Computed values

r2SCAN meta-GGA predicts that hexagonal Zr₃Co₂Ga₃ (P6̄2m, No. 189) (sheared by +6.75% between the [11̄00] and [0001] axes) has a calculated bandgap energy of 0.0 eV.

r²SCAN+D3(BJ) predicts that orthorhombic HgBr₂ (mercuric bromide) (Cmc2₁, No. 36) has a volume of 32 A^3/atom. Experimentally, it has a volume of 32.73 Å³/atom (diffraction).

SevenNet-l3i5 (machine-learned potential) predicts that orthorhombic Pt₃Au₃NiSn (Amm2, No. 38) has a lowest optical phonon frequency at Γ (imaginary shown as negative) of 44.55 cm⁻¹.

PET-MAD-S 1.6+D3(BJ) (machine-learned potential) predicts that orthorhombic RbPaF₆ (Cmme, No. 67) has a volume of 18 A^3/atom. Experimentally, it has a volume of 17.73 Å³/atom (diffraction).

MACE-MPA-0 (machine-learned potential) gives monoclinic C₈H₈BrNO₂ (P2₁, No. 4) (remark: doubtful: it includes the strain energy of another functional's geometry) a formation energy from the elements of -0.4 eV per atom.

DFT-LDA predicts that tetragonal Sr₂FeAsO₆ (I4/m, No. 87) (without spin polarization) has a calculated bandgap energy of 0.0 eV.

GGA-PBEsol gives monoclinic Ag₂GeS₃ (Cc, No. 9) (+3% biaxial strain parallel to (001)) a volume of 22 A^3/atom. When unstrained Ag2GeS3 (Cmc21) is measured, the volume is 22.06 Å³/atom (diffraction).

r2SCAN meta-GGA predicts that orthorhombic FeRuZn₆ (Cmcm, No. 63) (sheared by +1.5% between the [010] and [001] axes) has a DOS within ~0.4 eV of E_F of 0.276 states/eV per atom, a maximum atom-resolved spin moment of 2.485 Bohr magnetons, an energy difference ΔE with respect to the unstrained lattice of 0.815 meV/atom and a shear stress of 1.304 GPa.